At the r2SCAN+SOC level, the (101) face of CaLa4N4 (space group No. 87) (8.9 Å film) shows a workfunction of 2.53 eV.
At the SCAN+rVV10 level, SrCa3Hf4Sb8 (space group No. 166) (remark: doubtful: it includes the strain energy of another functional's geometry) shows a ΔHf of -0.78 eV per atom.
According to HSEsol, CaTiSb2 (space group No. 160) has a calculated energy gap of 0.00 eV.
At the r2SCAN+SOC level, gallium replacing germanium (site 1 of 2) in SrLaRu2Ge2 (space group No. 99) (1 in 8) shows a DOS within ~0.4 eV of EF of 0.595 states/eV per atom.
According to LDA, FeOCl-type ZrNCl has a calculated Eg^dir of 1.779 eV. Experiment gives ZrNCl (R-3m) a smallest direct gap of 3.4 eV (at an unstated temperature, by optical absorption).
According to PBEsol+DMFT, copper replacing tungsten in hexagonal WO3 (space group No. 191) (16.7% Cu) has a maximum dynamically screened moment of a d shell in the paramagnetic state of 0.022 μB and a highest instantaneous on-site magnetic moment of the d electrons of 0.859 μB.
At the PET-OMat-S (machine-learned potential) level, a neutral Cs vacancy (11-fold site) in Cs3CdBr5 (space group I4/mcm) (36-atom cell, from the pure elements) shows a formation energy E_f of 3.69 eV.
At the r2SCAN level, the (010) surface of PtNiCu3 (space group Imm2) (3.5 Å film) shows a DOS within ~0.2 eV of EF of 0.670 states/eV per atom, a near-EF spin polarization of -44.57 % and a maximum local spin moment of 0.797 μB.
According to LAK, a neutral rhodium vacancy in RhNiZn2 (space group No. 225) (32-atom cell, from the pure elements) (remark: doubtful: it includes the strain energy of another functional's geometry) has a formation energy E_f of 0.69 eV.
At the HSE06 level, the (001) face of Ti3TaMo8 (space group No. 71) (9.5 Å film) shows a workfunction of 4.02 eV.
According to HSEsol, the (110) face of BaCa3Se4 (space group No. 123) (9.2 Å film) has a calculated Eg^dir of 2.932 eV.
According to PBEsol, the (001) face of BaIrP (space group No. 64) (3.8 Å film) has a surface energy per unit area of 1.24 J/m2.
According to rev-vdW-DF2, the (010) face of Ba2N2At (space group No. 15) (8.8 Å film) (remark: doubtful: it includes the strain energy of another functional's geometry) has a surface energy per unit area of 0.53 J/m2.
At the r2SCAN level, the (110) face of Nb2RhCo (space group No. 123) (4.0 Å film) shows a mean distance to the closest neighbouring atom of 2.499 Å, a separation of the film's two opposite outermost atomic planes of 2.012 Å and a shortest interatomic distance of 2.460 Å.
According to optB88-vdW, Au substituting for Sb in SnSb2Te4 (space group R-3m) (1 in 8) has an energy of substitution of 0.95 eV.
At the PBEsol level, mercury replacing zinc in Zn3Si3WO12 (space group No. 146) (1 in 6) shows an energy of substitution of 2.48 eV.
According to PBEsol, a neutral Sn-on-Pb antisite (site 1 of 4) in Pb4Cd3SnSe8 (space group Pm) (32-atom cell, from the pure elements) has a formation energy E_f of 0.24 eV.
At the SOGGA level, a film with its surfaces parallel to the (100) planes of AgZn2GaS4 (about 11 Å thick ({110} on the underlying tetragonal axes), with O for the outermost S) shows an ionization energy of 6.46 eV.
At the r2SCAN+rVV10+SOC level, Sn substituting for Zn in Mg6IrZn (space group I4/mmm) (1 in 9) (remark: doubtful: it includes the strain energy of another functional's geometry) shows an energy of substitution of 0.54 eV.
At the r2SCAN level, nickel replacing palladium (site 4 of 4) in TaPd3 (space group No. 11) (1 in 24) shows an energy of substitution of 0.44 eV.
At the SG4 level, the (100) face of SrCaHgAs2 (space group No. 36) (8.7 Å film) shows an electron affinity of 3.28 eV.
At the PBEsol+SOC level, UWB4 (space group No. 65) (remark: doubtful) shows a DOS within ~0.4 eV of EF of 0.799 states/eV per atom, a maximum local spin moment of 0.100 μB and a highest atom-resolved orbital moment mL in absolute value of 0.133 μB.
According to HSE06, Pd substituting for Au (10-fold site) in Au2Cu2Sn (space group I4mm) (1 in 10) has a DOS within ~0.4 eV of EF of 0.253 states/eV per atom.
At the r2SCAN level, indium replacing silver (site 1 of 3) in Ag5Cu2 (space group No. 166) (1 in 20) (remark: doubtful) shows an energy of substitution of -0.24 eV.
At the PBEsol+DMFT level, V2CrS6 (space group C2/m) shows a maximum dynamically screened moment of a d shell in the paramagnetic state of 2.570 μB and a highest instantaneous on-site magnetic moment of the d electrons of 2.948 μB.
According to HSE12s, lead replacing molybdenum (next to 8 Mo and 4 Ru) in Mo5Ru8Co (space group No. 8) (1 in 15) has a DOS within ~0.4 eV of EF of 0.735 states/eV per atom.
At the EV93 level, SbSeCl (space group No. 11) shows a hole effective mass mh* harmonically averaged over directions of 0.968 m_e.
According to HSE12, Ti3Rh6Sn2Ge (space group Immm) has a DOS within ~0.4 eV of EF of 0.176 states/eV per atom and a formation energy referenced to the I4/mmm phases of TiRh2Sn and TiRh2Ge of 5.770 meV per atom.
According to r2SCAN, phosphorus replacing nitrogen in CuBC4N4 (space group No. 215) (1 in 16) has a unit cell dimension a of 5.434 Å, an average distance from the impurity site to its closest neighbour of 1.536 Å and a per-atom volume change ΔV/V0 of 2.691 %.
According to PET-OMAD-S (machine-learned potential), a neutral tungsten vacancy in WPd6In (space group No. 123) (32-atom cell, from the pure elements) has a formation energy E_f of 0.47 eV.
At the HSE06 level, SnPb5O8 (space group No. 2) shows a calculated energy gap of 3.48 eV.
According to r2SCAN+D4, gold replacing mercury in AgHg2AlTe4 (space group No. 121) (1 in 8) (remark: doubtful: it includes the strain energy of another functional's geometry) has an energy of substitution of 0.77 eV.